Calculated properties

Task: estimate the r²SCAN result for BaFe2AsP [I4mm].
Answer: largest atomic magnetic moment 2.74 Bohr magnetons, saturation magnetisation μ_0M_s 0.00 T, magnitude of the spin polarization at the Fermi level 0.0 % and magnetic energy difference ΔE = E_other − E_FM (lowest-energy other order) -299 meV per magnetic atom

Task: estimate the r²SCAN result for titanium iron silicide (Ti₃Fe₉Si₄) [No. 123].
Answer: largest atomic magnetic moment 2.88 Bohr magnetons, saturation magnetisation μ_0M_s 0.26 T, magnitude of the spin polarization at the Fermi level 91 % and magnetic energy difference ΔE = E_other − E_FM (lowest-energy other order) 10 meV per magnetic atom

Task: estimate the r²SCAN+rVV10 result for Br₂CuO₂Pb₂ [No. 11].
Answer: largest atomic magnetic moment 0.53 Bohr magnetons, saturation magnetisation μ_0M_s 0.00 T and magnetic energy difference ΔE = E_other − E_FM (lowest-energy other order) -121 meV per magnetic atom

Q: What does r²SCAN give for rubidium silver copper fluoride (Rb₂AgCuF₆) [No. 139]?
A: The largest atomic magnetic moment is 1.04 Bohr magnetons, the saturation magnetisation μ_0M_s is 0.00 T and the magnetic energy difference ΔE = E_other − E_FM (lowest-energy other order) is -52 meV per magnetic atom.

Task: estimate the r²SCAN result for molybdenum iron silicide (Mo₂Fe₃Si) [No. 194].
Answer: largest atomic magnetic moment 2.48 Bohr magnetons, saturation magnetisation μ_0M_s 1.13 T, magnitude of the spin polarization at the Fermi level 9 % and magnetic energy difference ΔE = E_other − E_FM (lowest-energy other order) 15 meV per magnetic atom

Task: estimate the r²SCAN result for uranium hafnium nitride (UHf₃N₄) [No. 139] (remark: the magnetic order is undecided).
Answer: largest atomic magnetic moment 0.79 Bohr magnetons, saturation magnetisation μ_0M_s 0.00 T, magnitude of the spin polarization at the Fermi level 0.0 % and magnetic energy difference ΔE = E_other − E_FM (lowest-energy other order) -4 meV per magnetic atom

Q: What does r²SCAN+U give for manganese fluoride (MnF₃) [No. 62]?
A: The largest atomic magnetic moment is 3.30 Bohr magnetons, the saturation magnetisation μ_0M_s is 0.89 T and the magnetic energy difference ΔE = E_other − E_FM (lowest-energy other order) is 7 meV per magnetic atom.
When MnF3 (monoclinic, C2/c) is measured, the ordered moment is 4 μB (for Mn, neutron diffraction).

Q: What does r²SCAN+rVV10 give for copper iron vanadium sulfide (CuFe₂VS₄) [No. 42]?
A: The largest atomic magnetic moment is 2.84 Bohr magnetons, the saturation magnetisation μ_0M_s is 0.00 T and the magnetic energy difference ΔE = E_other − E_FM (lowest-energy other order) is -55 meV per magnetic atom.

Task: estimate the r²SCAN result for magnesium chromium hafnium nitride (MgCr₃HfN₅) [No. 2].
Answer: largest atomic magnetic moment 2.36 Bohr magnetons, saturation magnetisation μ_0M_s 0.00 T and magnetic energy difference ΔE = E_other − E_FM (lowest-energy other order) -149 meV per magnetic atom

Q: What does r²SCAN give for Li5CrS3 [P4/nmm]?
A: The largest atomic magnetic moment is 3.59 Bohr magnetons, the saturation magnetisation μ_0M_s is 0.00 T and the magnetic energy difference ΔE = E_other − E_FM (lowest-energy other order) is -631 meV per magnetic atom.

Q: What does HSE give for olivine MnNaO₄P?
A: The largest atomic magnetic moment is 4.23 Bohr magnetons, the saturation magnetisation μ_0M_s is 0.00 T and the magnetic energy difference ΔE = E_other − E_FM (lowest-energy other order) is -12 meV per magnetic atom.

Q: What does r²SCAN give for lithium nickel nitride (Li₁₃Ni₂N₅) [No. 164]?
A: The largest atomic magnetic moment is 0.68 Bohr magnetons, the saturation magnetisation μ_0M_s is 0.00 T and the magnetic energy difference ΔE = E_other − E_FM (lowest-energy other order) is -30 meV per magnetic atom.

Q: What does r²SCAN+rVV10 give for barium indium nitride (Ba₃InN) [No. 221]?
A: The largest atomic magnetic moment is 0.64 Bohr magnetons, the saturation magnetisation μ_0M_s is 0.00 T and the magnitude of the spin polarization at the Fermi level is 0.0 %.

Task: estimate the r²SCAN+rVV10 result for yttrium titanium chloride (YTi₆Cl₁₆) [No. 58] (remark: the magnetic order is undecided).
Answer: largest atomic magnetic moment 0.74 Bohr magnetons, saturation magnetisation μ_0M_s 0.02 T and magnitude of the spin polarization at the Fermi level 100 %

Q: What does r²SCAN give for CrNdOS [No. 129] (remark: 4f moments left out)?
A: The largest atomic magnetic moment is 3.43 Bohr magnetons, the saturation magnetisation μ_0M_s is 0.00 T and the magnetic energy difference ΔE = E_other − E_FM (lowest-energy other order) is -788 meV per magnetic atom.

Task: estimate the r²SCAN result for YHfSn [Pnma].
Answer: largest atomic magnetic moment 0.53 Bohr magnetons, saturation magnetisation μ_0M_s 0.19 T, magnitude of the spin polarization at the Fermi level 16 % and magnetic energy difference ΔE = E_other − E_FM (lowest-energy other order) 22 meV per magnetic atom

Task: estimate the r²SCAN result for AsMn₃S₂ [No. 71].
Answer: largest atomic magnetic moment 4.27 Bohr magnetons, saturation magnetisation μ_0M_s 0.00 T, magnitude of the spin polarization at the Fermi level 0.0 % and magnetic energy difference ΔE = E_other − E_FM (lowest-energy other order) -21.3 meV per magnetic atom

Q: What does r²SCAN+U give for lanthanum iron rhodium oxide (LaFeRhO₆) [No. 11]?
A: The largest atomic magnetic moment is 3.65 Bohr magnetons, the saturation magnetisation μ_0M_s is 0.00 T and the magnetic energy difference ΔE = E_other − E_FM (lowest-energy other order) is -6 meV per magnetic atom.

Task: estimate the GGA-PBE result for cerium tantalum boride (CeTa₂B₃) [No. 63].
Answer: largest atomic magnetic moment 0.28 Bohr magnetons, saturation magnetisation μ_0M_s 0.05 T, magnitude of the spin polarization at the Fermi level 32 % and magnetic energy difference ΔE = E_other − E_FM (lowest-energy other order) -4 meV per magnetic atom

Q: What does r²SCAN give for GdOs2B2 [Fddd]?
A: The largest atomic magnetic moment is 7.00 Bohr magnetons, the saturation magnetisation μ_0M_s is 1.11 T, the magnitude of the spin polarization at the Fermi level is 15 % and the magnetic energy difference ΔE = E_other − E_FM (lowest-energy other order) is 3 meV per magnetic atom.

Q: What does r²SCAN give for thallium manganese iron sulfide (TlMnFeS₃) [No. 20]?
A: The largest atomic magnetic moment is 3.55 Bohr magnetons and the saturation magnetisation μ_0M_s is 0.00 T.

Q: What does r²SCAN give for D03 Fe₃Ga [No. 225]?
A: The largest atomic magnetic moment is 2.71 Bohr magnetons, the saturation magnetisation μ_0M_s is 1.84 T, the magnitude of the spin polarization at the Fermi level is 72 % and the magnetic energy difference ΔE = E_other − E_FM (lowest-energy other order) is 113 meV per magnetic atom.
In experiments on it, the ordered moment is 2.5 μB (for Fe).

Task: estimate the r²SCAN+U result for strontium manganese chloride (SrMnCl₄) [No. 14].
Answer: largest atomic magnetic moment 4.48 Bohr magnetons, saturation magnetisation μ_0M_s 0.00 T and magnetic energy difference ΔE = E_other − E_FM (lowest-energy other order) -14 meV per magnetic atom

Task: estimate the r²SCAN result for Mn3Ag3SbAs2 [P-62m].
Answer: largest atomic magnetic moment 3.95 Bohr magnetons, saturation magnetisation μ_0M_s 0.00 T, magnitude of the spin polarization at the Fermi level 0.0 % and magnetic energy difference ΔE = E_other − E_FM (lowest-energy other order) -199.1 meV per magnetic atom

Task: estimate the r²SCAN+U result for cesium cobalt iron oxide (Cs₃Co₂Fe₂O₈) [No. 3].
Answer: largest atomic magnetic moment 3.56 Bohr magnetons, saturation magnetisation μ_0M_s 0.04 T and magnetic energy difference ΔE = E_other − E_FM (lowest-energy other order) -472 meV per magnetic atom

Task: estimate the r²SCAN+rVV10 result for Al3V(OH)12 [P1] (remark: the magnetic order is undecided).
Answer: largest atomic magnetic moment 1.53 Bohr magnetons

Q: What does r²SCAN+U give for barium manganese ruthenium oxide (Ba₂MnRuO₆) [No. 139]?
A: The largest atomic magnetic moment is 3.29 Bohr magnetons, the saturation magnetisation μ_0M_s is 0.00 T, the magnitude of the spin polarization at the Fermi level is 0.0 % and the magnetic energy difference ΔE = E_other − E_FM (lowest-energy other order) is -113 meV per magnetic atom.

Task: estimate the r²SCAN+U result for barium cobalt ruthenium oxide (Ba₂CoRuO₆) [No. 186].
Answer: largest atomic magnetic moment 1.47 Bohr magnetons, saturation magnetisation μ_0M_s 0.00 T and magnetic energy difference ΔE = E_other − E_FM (lowest-energy other order) -22.1 meV per magnetic atom

Q: What does r²SCAN+rVV10 give for Tl2Cu3FeSe4 [P42/mcm]?
A: The largest atomic magnetic moment is 3.40 Bohr magnetons, the saturation magnetisation μ_0M_s is 0.00 T and the magnetic energy difference ΔE = E_other − E_FM (lowest-energy other order) is -66 meV per magnetic atom.

Q: What does r²SCAN+rVV10 give for protactinium hafnium sulfide (PaHfS₄) [No. 12] (remark: the magnetic order is undecided)?
A: The largest atomic magnetic moment is 0.68 Bohr magnetons, the saturation magnetisation μ_0M_s is 0.08 T, the magnitude of the spin polarization at the Fermi level is 86 % and the magnetic energy difference ΔE = E_other − E_FM (lowest-energy other order) is 3 meV per magnetic atom.

Q: What does r²SCAN+rVV10 give for calcium europium oxide (CaEuO₂) [No. 166] (remark: the magnetic order is undecided)?
A: The largest atomic magnetic moment is 6.62 Bohr magnetons, the saturation magnetisation μ_0M_s is 0.00 T, the magnitude of the spin polarization at the Fermi level is 0.0 % and the magnetic energy difference ΔE = E_other − E_FM (lowest-energy other order) is -1 meV per magnetic atom.

Task: estimate the r²SCAN result for CoTi2S4 [C2/m].
Answer: largest atomic magnetic moment 1.76 Bohr magnetons, saturation magnetisation μ_0M_s 0.00 T, magnitude of the spin polarization at the Fermi level 0.0 % and magnetic energy difference ΔE = E_other − E_FM (lowest-energy other order) -26 meV per magnetic atom